DFT results

Within DFT-r2SCAN, LaNi2Ga2 (I4/mmm) is found to have a formation enthalpy of -0.55 eV atom⁻¹.

MgTa2O6 (Cmmm) was studied in DFT-r2SCAN, where its formation enthalpy equals -3.08 eV atom⁻¹.

GdW2BeB5 (P63/mmc) was studied in DFT-r2SCAN, where its bulk modulus equals 249 GPa.

Ba3P2 (Immm) was studied in DFT-PBE, where its magnetic moment equals 0.00 μB per atom.

Within an optimally tuned hybrid with spin-orbit coupling, alpha-BiB3O6 (C2) is found to have a computed Eg of 6.44 eV. Measurements on BiB3O6 (C2) find a band gap of 4.55 eV (single crystal).

Fe2O(PO4) (I41md) was studied in DFT-r2SCAN, where its energetic preference for ferromagnetism over the lowest-lying alternative ordering equals -85 meV per magnetic atom.

K2(NH3)H2 (Amm2) was studied in DFT-PBE, where its density equals 1.19 g/cc and its cohesion energy equals 2.53 eV atom⁻¹.

MoO(P2O7) (P1) was studied in r2SCAN+U, where its density equals 3.12 g/cc and its E_compound − E_competing phases equals 20 meV/atom.

Within DFT-r2SCAN, Na3(CO3)F (I212121) is found to have a density of 2.52 g/cc and a cohesion energy of 4.63 eV atom⁻¹.

Within DFT-PBEsol, LiAl(CN2)2 (C2/m) is found to have a magnetic moment of 0.00 μB per atom.

MgGe2F6 (C2/c) was studied in DFT-PBE, where its computed Eg equals 4.80 eV.

CrO2 (C2/m) (element: Li) was studied in r2SCAN+U, where its computed electronic band gap with the voids filled by Li atoms equals 0.00 eV.

KBiO2 (C2/c) was studied in DFT-r2SCAN, where its density equals 6.09 g/cc, its E_compound − E_competing phases equals -51 meV/atom and its cohesion energy equals 3.70 eV atom⁻¹.

KAl2I7 (I41) (no spin) was studied in DFT-PBE, where its atomic volume equals 87.5 Å³/atom.

CoV2S4 (C2/m) (no spin) was studied in DFT-r2SCAN, where its density equals 4.78 g/cc, its cohesion energy equals 4.63 eV atom⁻¹ and its density of states at the Fermi level equals 0.554 per eV per atom.

Within DFT-r2SCAN, Li4CuZnO4 (Pmm2) is found to have a largest site-resolved magnetic moment of 0.64 μB, a saturation magnetization of 0.00 T and an energetic preference for ferromagnetism over the lowest-lying alternative ordering of -3 meV per magnetic atom.

Within DFT-r2SCAN, Nb6Ni16Si7 (Fm-3m) is found to have a computed Eg of 0.00 eV.

Within r2SCAN+U, Ba2NiWO6 (P-3m1) is found to have a largest site-resolved magnetic moment of 1.61 μB, a saturation magnetization of 0.00 T and an energetic preference for ferromagnetism over the lowest-lying alternative ordering of -1 meV per magnetic atom. When Ba2NiWO6 (perovskite, Fm-3m) is measured, the ordered moment is 2.3 μB (for Ni, neutron diffraction).

K2OsO2(OH)4 (I4/mmm) was studied in r2SCAN+rVV10, where its computed Eg equals 0.41 eV.

Within DFT-r2SCAN, Cd3(AsO4)2 (P-1) is found to have a modulus of rigidity (G) of 19 GPa and a Young's modulus of elasticity of 50 GPa.

RbEuHf2O6 (P-31m) was studied in DFT-r2SCAN (remark: the magnetic order is undecided), where its magnetic moment equals 0.60 μB per atom.

Within r2SCAN+U, Sr2LaFe3O9 (P-3m1) is found to have an atomic volume of 11.6 Å³/atom.

Within r2SCAN+rVV10, ZnCoSe2 (I-42d) is found to have a density of 5.40 g/cc, an E_compound − E_competing phases of 22 meV/atom and a cohesion energy of 3.56 eV atom⁻¹.

Within DFT-r2SCAN, Zr2Ni12P7 (P-6) is found to have a formation enthalpy of -0.78 eV atom⁻¹.

Within DFT-r2SCAN, RbLi2YF6 (Pmn21) is found to have a formation enthalpy of -3.59 eV atom⁻¹.

Within DFT-r2SCAN, GeIrS (P21/c) is found to have a magnetic moment of 0.00 μB per atom.

Bi4PtBr4 (C2/m) was studied in r2SCAN+D4, where its atomic volume equals 30.8 Å³/atom.

Ba(OH)2 (P21) was studied in r2SCAN+rVV10, where its magnetic moment equals 0.00 μB per atom.

Rb2TlTaS4 (I-42m) was studied in r2SCAN+rVV10, where its atomic volume equals 30.2 Å³/atom.

Lu2BiZrO4 (P4/mmm) was studied in r2SCANh, where its computed Eg equals 0.00 eV.

Within DFT-r2SCAN, Si2BON3 (P21/m) is found to have a computed direct band gap of 5.17 eV.

Within DFT-r2SCAN, LaNi3Cu2 (P6/mmm) is found to have a modulus of rigidity (G) of 55 GPa and a Young's modulus of elasticity of 145 GPa.